M11 gives GaAl3As2PSb (space group Pm) (+1% biaxial (001) strain at constant perpendicular cell length) a calculated band gap of 4.93 eV.
r2SCAN+D3(BJ) predicts that PN2F5 (space group Immm) has a volume of 14.7 Å³ per atom.
GAM gives BiSbSSe2 (space group Cm) (remark: doubtful: it includes the strain energy of another functional's geometry) an energy of formation of -0.17 eV per atom.
r2SCAN meta-GGA gives ScCdNi4 (space group F-43m) (-1% uniaxial strain along [001]) a lowest optical phonon at the zone centre (negative if imaginary) of 136.0 cm⁻¹.
MACE-MPA-0 (machine-learned potential) gives sodium zinc antimonide (NaZnSb) (space group F-43m) a shear modulus (Hill average) of 6.13 GPa, a Young's modulus (Hill average) of 17.30 GPa, an elastic constant C11 of 48.40 GPa, an elastic constant C12 of 23.92 GPa, an elastic constant C44 of 3.71 GPa and a Poisson's ratio (Hill average) of 0.410.
DFT (PBEsol) predicts that ordered In0.5Al0.5P (space group P-4m2) (1 GPa) has a volume of 22.5 Å³ per atom.
M06-SX gives Cd2ZnSSe2 (space group P3m1) a calculated band gap of 1.69 eV.
TASK gives SiGe (space group Pmma) (+4.5% biaxial strain in the (010) plane, other dimensions held) a calculated smallest direct gap of 0.891 eV.
PET-OMat-S (machine-learned potential) predicts that Zn2Si (space group Immm) has a lowest optical phonon at the zone centre (negative if imaginary) of 82.35 cm⁻¹.
MS1 predicts that CsRbAg2BrCl3 (space group Cm) has a volume of 33.7 Å³ per atom.
As measured, TaCo3 (Pm-3m) has a volume of 12.36 Å³/atom (diffraction). vdW-DF3-opt1 gives L12 TaCo3 (space group Pm-3m) a volume of 11.6 Å³ per atom.
DFT (PBEsol) gives Ag2TeF6 (space group P-31m) (remark: doubtful: it relaxed to a cell whose proportions differ from the given one's by over 8%) a mean electron mass of 0.56 electron masses.
vdW-DF3-opt2 gives BiSb3SeTe5 (space group Pm) an energy of formation of -0.17 eV per atom.
PET-OMAD-S (machine-learned potential) predicts that Zn3SnSeTe3 (space group P4/mmm) has a bulk modulus of 54 GPa.
optB88-vdW gives BeAg2PbO4 (space group I-4) (remark: doubtful: it includes the strain energy of another functional's geometry) an energy of formation of -1.12 eV per atom.
HISS+SOC predicts that Ba5Bi2O2 (space group P4/mmm) (remark: doubtful: the gap is so narrow that the bands may be inverted) has a mean electron mass of 0.15 electron masses.
PET-OMAD-S (machine-learned potential) predicts that Sn2Si3C4Ge (space group R3m) has a bulk modulus of 135 GPa.
r2SCAN+SOC predicts that Nb4VCrC2N4 (space group Cm) (+3% isotropic strain within the (100) plane) has a density of states within about 0.4 eV of the Fermi level of 0.384 states/eV per atom, an energy relative to the unstrained cell of 37.67 meV/atom and a mean in-plane stress, positive in tension of 19.03 GPa.
HSE06 hybrid DFT gives BaCaBiBr (space group R-3m) a calculated smallest direct gap of 2.452 eV.
rMS-RPBEl predicts that CaLaAu4 (space group Imm2) has an energy of formation of -0.79 eV per atom.
In the lab, Mo3Al (Pm-3n) shows a resistivity of 45.9 μΩ cm (293 K). DFT (PBEsol) gives Mo3Al (space group Cmcm) a resistivity at 300 K of 41.8 μΩ cm.
BLYP predicts that Sc2ZrO (space group Cmmm) has a density of states within about 0.2 eV of the Fermi level of 0.982 states/eV per atom and a mean Fermi velocity of 2.804 10⁵ m/s.
optB88-vdW gives LaAu5 (space group P4/mmm) a density of states within about 0.2 eV of the Fermi level of 0.365 states/eV per atom.
HSEsol gives Zn2GeTe4 (space group I-4) an elastic constant C13 of 25.11 GPa, an elastic constant C33 of 54.89 GPa, an elastic constant C44 of 27.97 GPa, a Poisson's ratio (Hill average) of 0.246, a longitudinal speed of sound in a polycrystal of 3.427 km/s and a transverse speed of sound in a polycrystal of 1.989 km/s.